{"formula": "Ti2SiGe", "sg": "P21/m", "xc": "PET-MAD-S 1.6 (machine-learned potential)", "average volume per atom [Å³ per atom]": 15}
{"formula": "monoclinic Te", "sg": "#5", "xc": "LDA", "average volume per atom [Å³ per atom]": 32, "expt.": "Te (P3121): volume = 34.00 Å³/atom (diffraction)"}
{"formula": "tetragonal CrCo", "sg": "#123", "xc": "MEAM (force field)", "remark": "doubtful: it relaxed to a cell whose proportions differ from the given one's by over 8%", "average volume per atom [Å³ per atom]": 11}
{"formula": "LiAuI4", "sg": "P21/c", "xc": "PBE+D3(BJ)", "average volume per atom [Å³ per atom]": 32, "expt.": "volume = 33.09 Å³/atom (diffraction)"}
{"formula": "cubic MnTe2", "sg": "#205", "xc": "PBE", "remark": "doubtful", "average volume per atom [Å³ per atom]": 25, "expt.": "volume = 27.89 Å³/atom (diffraction)"}
{"formula": "rhombohedral Ru2N", "sg": "#166", "xc": "PET-MAD-S 1.6 (machine-learned potential)", "average volume per atom [Å³ per atom]": 11}
{"formula": "In5P3As2", "sg": "R3m", "xc": "PBEsol", "average volume per atom [Å³ per atom]": 26}
{"formula": "tetragonal SrTiO3", "sg": "#99", "xc": "MACE-MPA-0 (machine-learned potential)", "average volume per atom [Å³ per atom]": 12, "expt.": "SrTiO3 (Pm-3m): volume = 11.85 Å³/atom (diffraction)"}
{"formula": "orthorhombic Ba2CdAs2", "sg": "#36", "xc": "r²SCAN", "average volume per atom [Å³ per atom]": 33, "expt.": "volume = 32.18 Å³/atom (150 K, diffraction)"}
{"formula": "wurtzite CdS", "sg": "#186", "xc": "Stillinger-Weber (force field)", "average volume per atom [Å³ per atom]": 25, "expt.": "volume = 25.12 Å³/atom (diffraction)"}
{"formula": "GaAlAsSb", "sg": "Pmm2", "xc": "PBE+D3(BJ)", "average volume per atom [Å³ per atom]": 26}
{"formula": "zinc blende ZnTe", "xc": "PET-OMAD-S (machine-learned potential)", "average volume per atom [Å³ per atom]": 28, "expt.": "volume = 28.08 Å³/atom (diffraction)"}